Computed values

Formula	Symmetry	System	Theory	Remark	Result	experiment
Ge4SeSn4Te7	#8	biaxially strained by -0.75% in the (100) plane	PET-MAD-S 1.6 (machine-learned potential)	-	volume per atom 30 Å3/atom	-
WMoS4	P-3m1	-	PBE+D3(BJ)	-	volume per atom 17 Å3/atom	-
HfSi4TaTi2	#25	-	GGA-PBE	-	unit-cell parameter a 3.670 Å; cell length b 7.512 Å; cell parameter along the c axis 4.596 Å; density 7.438 g cm⁻³; average nearest-neighbor distance 2.604 Å; distance from titanium to the closest atom in its first coordination shell 2.563 Å	-
Zr5Sn3Se	P63/mcm	+0.8% biaxial strain in the (0001) plane	PET-OMAD-S (machine-learned potential)	-	volume per atom 21 Å3/atom	-
chalcopyrite CuInSe2	I-42d	-	r²SCAN+D4	-	min. optical phonon freq. at Γ (imag. as negative) 56.52 cm⁻¹	-
Cr2Na2O7Ti	#69	-	PBE+U	-	unit-cell parameter a 5.851 Å; cell length b 11.21 Å; cell parameter along the c axis 16.73 Å	-
ClNi3PSn2	#160	+2% [11-20] uniaxial strain	GGA-PBE	-	mean ε_trans -0.554 %	-
Cs2PbSe3	#12	-	GGA-PBEsol	-	volume per atom 40 Å3/atom	-
VWO5	Cc	-	GGA-PBE	-	calculated band gap 0.0 eV	-
BiSbSe3	-	two-dimensional crystal, biaxially strained in plane by +0.75%	r²SCAN+D4	-	strain energy Es 0.887 meV per atom; average in-plane stress σ2D (+ tensile, − compressive) 0.716 N/m	-
B2 PtAl	Pm-3m	-	GGA-PBE	-	DOS within ~0.2 eV of EF 0.335 states/eV per atom; ⟨vF⟩ 9.394 10⁵ m/s	-
NiW	#123	-	LDA	-	volume per atom 13 Å3/atom	-
Ge4SSe2Te	#6	-	rev-vdW-DF2	-	volume per atom 24 Å3/atom	-
4H-germanium	-	biaxially strained by -4.5% in the (0001) plane	GGA-PBE	without LO-TO splitting	top zone-centre optical mode 302 cm⁻¹	unstrained Ge (diamond, Fd-3m): highest zone-centre phonon = 300.6 cm⁻¹ (Raman)
orthorhombic perovskite barium titanate	-	biaxially strained by +1% in the (001) plane	rigid-ion Morse (force field)	doubtful	volume per atom 13 Å3/atom	unstrained BaTiO3 (Amm2): volume = 12.87 Å³/atom (diffraction)
Mg2TiGeO6	R3	+1.6% uniaxial strain along [0001], other dimensions held	LDA	-	directional harmonic mean hole mass ⟨1/mh*⟩⁻¹ 1.456 m_e	-